Simulation summary

compound & symmetry & case & method & remark & result & experimental value \\
\hline
rhombohedral Zn2SnGeO6 & #146 & - & GLLB-SC & - & computed E_gap 4.10 eV & - \\
rhombohedral In5Al2P4As3 & #160 & - & PET-OMat-S (machine-learned potential) & without LO-TO splitting & highest optical phonon frequency at Γ 367 cm⁻¹ & - \\
CdInAlO4 & R3m & - & DFT (PBEsol) & - & unit-cell edge length a 3.321 angstrom; unit-cell parameter c 27.00 angstrom; theoretical density 6.149 g/cm3; ⟨dNN⟩ 1.997 angstrom; minimum first-shell distance around Al 1.844 angstrom; largest Al–ligand distance in the first coordination shell 1.918 angstrom & - \\
hexagonal MgSe & #186 & +3.6% shear, axes [11-20] and [1-100] & DFT (PBE) & - & conduction-band effective mass 0.19 mₑ & - \\
Cd2MgTe3 & I-4m2 & - & PET-OMat-S+D3(BJ) (machine-learned potential) & - & incompressibility 38 GPa & - \\
tetragonal LiSbS2 & #123 & - & DFT (PBE) & - & E_f -0.63 eV/atom & - \\
marcasite-type RuSb2 & - & biaxial ε∥ = +2%, (001) plane & DFT (r2SCAN) & - & elastic strain energy 16.48 meV/atom; half-trace of the in-plane stress tensor (compression negative) 5.975 GPa & - \\
rhombohedral AuGaSeTe & #160 & - & PBE+D3(BJ)+SOC & - & average DOS within approximately ±0.2 eV of the Fermi level 0.192 states/eV per atom; average vF 3.607 10⁵ m/s & - \\
MnGaAlTe4 & - & 2D form & DFT (PBEsol) & - & average DOS within approximately ±0.2 eV of the Fermi level 0.296 states/eV per atom; degree of spin polarisation around EF 28.44 %; maximum local spin moment 3.931 Bohr magnetons & - \\
orthorhombic Co4HfZrSi4 & #65 & - & PET-OMat-S (machine-learned potential) & - & mean atomic volume 13.5 Å³/atom & - \\
monoclinic HfSn3Te8 & #10 & - & vdW-DF & - & computed E_gap 0.00 eV & - \\
InGa3Te2Se2 & P3m1 & - & PBE+D3(BJ) & - & unit-cell edge length a 3.995 angstrom; unit-cell parameter c 16.30 angstrom; theoretical density 5.434 g/cm3; ⟨dNN⟩ 2.583 angstrom; minimum first-shell distance around Ga 2.458 angstrom; largest Ga–ligand distance in the first coordination shell 2.658 angstrom & - \\
BiI3 & - & 2D form & DFT (PBE) & - & ⟨dNN⟩ 3.120 angstrom; z_max − z_min of the atomic positions 3.645 angstrom; unit-cell edge length a 7.828 angstrom; average distance from the Bi site to its 6 nearest neighbors 3.120 angstrom & - \\
WMoO6 & P4/mmm & P4/mmm order with 67% unlike pairs & DFT (PBE) & - & mean atomic volume 14.0 Å³/atom & - \\
hexagonal Mo3ReS8 & #187 & - & PBE+D3(BJ) & - & average DOS within approximately ±0.4 eV of the Fermi level 0.256 states/eV per atom; degree of spin polarisation around EF 7.97 %; maximum local spin moment 0.180 Bohr magnetons & - \\
CoTe2 & P63/mmc & - & rev-vdW-DF2 & - & mean atomic volume 23.1 Å³/atom & CoTe2 (Pnnm): volume = 21.60 Å³/atom (diffraction) \\
MgZnPI & P3m1 & at 2 GPa & DFT (PBEsol) & - & unit-cell edge length a 4.219 angstrom; unit-cell parameter c 6.791 angstrom; theoretical density 3.927 g/cm3; ⟨dNN⟩ 2.417 angstrom; minimum first-shell distance around Zn 2.212 angstrom; largest Zn–ligand distance in the first coordination shell 2.212 angstrom & - \\
tetragonal ordered Hf0.75Zr0.25O2 & #115 & biaxial ε∥ = +1.6%, (110) plane & DFT (PBEsol) & - & conduction-band effective mass 0.93 mₑ & - \\
PbSb2O6-type CaSb2O6 & - & - & PBEsol+D3(BJ) & - & computed E_gap 2.69 eV & band gap = 3.6 eV (layered structure) \\
rhombohedral ScAuH2F2 & #160 & at a pressure of 1.5 GPa & r2SCAN+rVV10 & - & computed E_gap 0.00 eV & - \\
trigonal ordered InP0.75As0.25 & #156 & - & GFN1-xTB (tight binding) & - & mean atomic volume 27.0 Å³/atom & - \\
alpha-GeTe & R3m & - & DFT (PBE) & - & Hill shear modulus 22.71 GPa; Hill-averaged Young's modulus 54.96 GPa; elastic stiffness coefficient c11 86.00 GPa; elastic stiffness coefficient c12 17.93 GPa; elastic stiffness coefficient c13 17.58 GPa & shear modulus = 20 GPa (resonant ultrasound spectroscopy at room temperature), Young's modulus = 50.9 GPa (resonant ultrasound spectroscopy at room temperature) \\
orthorhombic NbWO4 & #65 & - & DFT (PBEsol) & - & average DOS within approximately ±0.2 eV of the Fermi level 0.474 states/eV per atom & - \\
ZrTi2N3 & Immm & -2% uniaxial strain along [010] & DFT (PBE) & - & unit-cell edge length a 3.107 angstrom; unit-cell parameter b 4.309 angstrom; unit-cell parameter c 9.330 angstrom; theoretical density 6.088 g/cm3; ⟨dNN⟩ 2.132 angstrom; minimum first-shell distance around Ti 2.120 angstrom & - \\